Benchmark for PbBeF4 (Pnma)

### Volume
| source | value | notes |
|---|---|---|
| experiment | 12.91 Å³/atom | diffraction |
| r2SCAN | 12.68 Å³/atom | calculated |
| rev-vdW-DF2 | 14.48 Å³/atom | calculated |
| r²SCAN+rVV10 | 12.38 Å³/atom | calculated |